| compound | space group | case | theory | remark | result | experiment |
|---|---|---|---|---|---|---|
| NbSi2 | P21/m, No. 11 | - | AM05 | - | mean density of states in a window of roughly ±0.4 eV centred on EF 0.405 states/eV per atom | - |
| SnAu | Cmcm, No. 63 | - | LDA (VWN) | - | mean density of states in a window of roughly ±0.2 eV centred on EF 0.446 states/eV per atom; mean magnitude of the group velocity on the Fermi surface 10.40 10⁵ m/s | - |
| ordered ZrCuGa0.5Al0.5 | P-6m2, No. 187 | - | DFT-PBEsol | - | ΔHf -0.4 eV per atom | - |
| HfTaCu | P4/nmm | - | HSE12 | - | mean density of states in a window of roughly ±0.2 eV centred on EF 0.587 states/eV per atom | - |
| SnIn3AlO8 | Cm, No. 8 | - | DFT-r2SCAN | - | effective mass of electrons 0.27 m_e | - |
| MoV2O8 | Cmm2, No. 35 | under biaxial strain of +2% in the (001) plane | DFT-HSE06 | - | calculated E_gap 2.0 eV | - |
| RbVBr3 | P63/mmc | - | DFT-PBEsol | not the ground state | magnetization M 0.6 Bohr magnetons per atom | - |
| Ni4CaO8 | R-3m, No. 166 | -1% [0001] uniaxial strain | DFT-PBEsol | - | average volume per atom 12 Å^3/atom | - |
| Na2Hf2O5 | C2/m | - | DFT-r2SCAN | - | calculated E_gap 4.1 eV | - |
| A15 SnNb3 | - | -2% [111] uniaxial strain | DFT-r2SCAN | - | cell length a 5.302 angstrom; volumetric mass density 8.858 g/cm³; average distance from each atom to its closest neighbor 2.729 angstrom; minimum distance from Nb to its nearest neighbors 2.653 angstrom; first-shell Nb bond distance (max.) 3.354 angstrom; mean lateral strain ε_lat 0.940 % | unstrained SnNb3 (Cr3Si type, Pm-3n): density 8.95 g/cm³; unstrained SnNb3 (cubic A15, Pm-3n): a = 5.293 Å (300 K, X-ray powder diffraction) |
| ordered In0.5Ga0.5S | R3m, No. 160 | - | SevenNet-l3i5+D3(BJ) (machine-learned potential) | - | Voigt–Reuss–Hill shear modulus 12.68 GPa; E_Hill 33.78 GPa; c11 79.30 GPa; c12 37.32 GPa; c13 13.07 GPa; c33 42.25 GPa | - |
| Pt5IrNb2 | I4/mmm, No. 139 | under uniaxial strain of -3% in the [100] direction, other dimensions fixed | optB88-vdW | - | mean density of states in a window of roughly ±0.2 eV centred on EF 0.942 states/eV per atom | - |
| GaIn2Zr | I4/mmm, No. 139 | - | DFT-PBEsol | without LO-TO splitting | highest-frequency Γ mode without LO–TO splitting 192 cm⁻¹ | - |
| Ce2N2Se | P-3m1 | -3% biaxial strain in the (0001) plane, other dimensions held | PET-OMat-S (machine-learned potential) | - | E(ε) − E(0) 29.09 meV/atom; ⟨σ∥⟩ (tension positive) -8.983 GPa | - |
| HgCu2SiS4 | Pc, No. 7 | - | PET-OMat-S (machine-learned potential) | without LO-TO splitting | highest-frequency Γ mode without LO–TO splitting 491 cm⁻¹ | - |
| AlMoNbTi | P4mm, No. 99 | sheared by +3.6% between the [001] and [110] axes | TM | - | calculated E_gap 0.0 eV | - |